Computed values

formula, space group, theory, remark, result, observed
MoO2S2W, Pmc2_1, HSE, -, calculated least direct gap 2.50 eV, -
CsF9NaO2Y3, Amm2, HSE, -, calculated least direct gap 5.50 eV, -
Mn3RbTe4Tl, Pbam, HSE, -, calculated least direct gap 2.12 eV; calculated band gap with spin-orbit coupling 1.77 eV, -
BaK2O12Os4, R-3, HSE, -, calculated least direct gap 2.31 eV, -
Be2MgS3, P3m1, HSE, -, calculated least direct gap 4.69 eV; density 2.27 g/cm³, -
Cs5KO7Ti2, P2_1, HSE, -, calculated least direct gap 4.92 eV; calculated band gap with spin-orbit coupling 4.92 eV, -
Ag2Ba3Dy2O5Te2, Cmcm, HSE, 4f levels left out, calculated least direct gap 2.64 eV, -
Mg2WBe3C4, P-3m1, HSE, -, calculated least direct gap 1.76 eV; calculated band gap with spin-orbit coupling 1.39 eV; density 5.13 g/cm³; energy above competing phases 208 meV/atom, -
Mg3Ti9O16, Pm, r²SCAN, -, calculated least direct gap 0.17 eV, -
Al2PbTe4, Cccm, HSE, -, calculated least direct gap 2.10 eV, -
HgGe5Si2SbAs, C2, HSE, -, calculated least direct gap 1.37 eV, -
S3Sc2, C2/m, HSE, -, calculated least direct gap 1.76 eV, S3Sc2 (Fddd): band gap = 2.8 eV
Ba3CeTe7, Imm2, HSE, -, calculated least direct gap 0.85 eV, -
BLaO5Si, Pc, HSE, -, calculated least direct gap 6.91 eV; density 4.53 g/cm³; energy above competing phases 113 meV/atom, -
Cu3In2CmO6, C2/m, r²SCAN+U, -, calculated least direct gap 1.33 eV; calculated band gap with spin-orbit coupling 1.13 eV, -
BaH6Sr2, P-3m1, HSE06+D3, -, calculated least direct gap 3.19 eV; calculated band gap with spin-orbit coupling 1.78 eV; density 3.40 g/cm³; energy above competing phases 57 meV/atom, -
Ca2Ge7O16, P-4b2, HSE, -, calculated least direct gap 5.11 eV; calculated band gap with spin-orbit coupling 5.08 eV; density 4.65 g/cm³; energy above competing phases -15 meV/atom, "optical gap = 5.5 eV (powder, diffuse reflectance)"
Cd3GeLi2Se3Te3, P1, r²SCAN, -, calculated least direct gap 1.13 eV, -
Sc3Ge2SbTe8, C2/m, r²SCAN, -, calculated least direct gap 0.90 eV; calculated band gap with spin-orbit coupling 0.81 eV, -
Gd5O12Sc3, P2_1/c, HSE, -, calculated least direct gap 6.01 eV; calculated band gap with spin-orbit coupling 5.93 eV, -
As2MoTe2, R3m, HSE, -, calculated least direct gap 1.47 eV, -
As4Sn11, F-43m, HSE, -, calculated least direct gap 0.23 eV, -
NbO6Ta3, P-1, HSE, -, calculated least direct gap 1.09 eV; calculated band gap with spin-orbit coupling 0.94 eV; density 8.95 g/cm³; energy above competing phases -1 meV/atom, -
ZnGa4Se5, P3m1, HSE06+D3, -, calculated least direct gap 1.12 eV; calculated band gap with spin-orbit coupling 1.09 eV; density 5.28 g/cm³; energy above competing phases 69 meV/atom, -
Br3Cd2Cl3K2Te4W2, R3, HSE, -, calculated least direct gap 1.44 eV, -
As5CdCuGeSiSn, P1, HSE, -, calculated least direct gap 0.65 eV, -
AgGaTe2, I-42d, HSE, -, calculated least direct gap 1.18 eV, band gap = 1.35 eV (chalcopyrite)
Ag6GeO9Si2, P2_12_12_1, HSE, -, calculated least direct gap 1.56 eV, -
HRb, P6_3/mmc, HSE, -, calculated least direct gap 3.77 eV, "HRb (Fm-3m): optical gap = 4.91 eV (at an unstated temperature, by optical transmission)"
Heusler Fe2GeTi, -, HSE, -, calculated least direct gap 1.79 eV, -
Ge8SZn, Imm2, HSE, -, calculated least direct gap 0.82 eV, -
CaScAsSe, R3m, HSE, -, calculated least direct gap 2.05 eV, -